SnYSbTe4, sheet by PBE => average nearest-neighbor distance 3.071 Å, geometric thickness (center to center of the outermost atoms) 11.02 Å, lattice constant a 4.395 Å, avg. NN distance at the Y site (6 neighbors) 3.108 Å
BN, sheet, +2.4% biaxial strain in its plane by r2SCAN (remark: without LO-TO splitting) => top zone-centre optical mode 1233 cm⁻¹
AlGaInN$_3$ in P3m1, under biaxial strain of +2.25% in the (0001) plane by r2SCAN => CBM effective mass 0.18 m_e
Bi$_2$LuO$_4$Cl in P4/mmm by PBE => static dielectric constant κ 26.6
Sc2Ge2O7 in Fd-3m, -0.8% biaxial strain in the (111) plane by MACE-MPA-0 (machine-learned potential) => E$_{strain}$ 1.418 meV per atom, average in-plane stress (tensile positive) -2.751 GPa
CoRuCr$_6$N$_2$ in P4/mmm by PBE => DOS near E$_F$ (about ±0.2 eV) 1.327 states/eV per atom, DOS spin polarization near E$_F$ 6.77 %
Sn$_2$RbKI$_6$ in P4/mmm by PBE => hole effective mass (harmonic mean over directions) 0.044 m_e
ZnSnO$_2$ in P4mm by rVV10 => atomic volume 17.4 Å³ per atom
Ag5NiSn2 in Pm, +3.6% biaxial strain in the (100) plane by PBE => DOS near E$_F$ (about ±0.4 eV) 0.401 states/eV per atom
zinc-blende GaN in F-43m, -2.4% biaxial strain in the (110) plane by PW91 (remark: without LO-TO splitting) => top zone-centre optical mode 597 cm⁻¹ [measured: unstrained GaN (F-43m): highest zone-centre phonon 552 cm⁻¹]
defect chalcopyrite mercury selenogallate by MACE-MPA-0 (machine-learned potential) => atomic volume 27.4 Å³ per atom
PdNi3Sn2Si2 in Pm by PBEsol => E$_f$ -0.44 eV atom⁻¹
TiMoCSn in Pmm2, P = 3 GPa by LDA => DOS near E$_F$ (about ±0.2 eV) 1.028 states/eV per atom
GaCu$_2$ScO$_4$ in C2/m by r2SCAN => CBM effective mass 0.50 m_e
orthorhombic CaCl2 in Pnnm by PBEsol => atomic volume 27.3 Å³ per atom [measured: volume 28.09 Å³/atom (diffraction)]
Co$_2$FeB in Pnma by PBEsol => lattice constant a 5.200 Å, b 6.483 Å, cell length c 4.346 Å, mass density 8.365 g/cm³, average nearest-neighbor distance 2.035 Å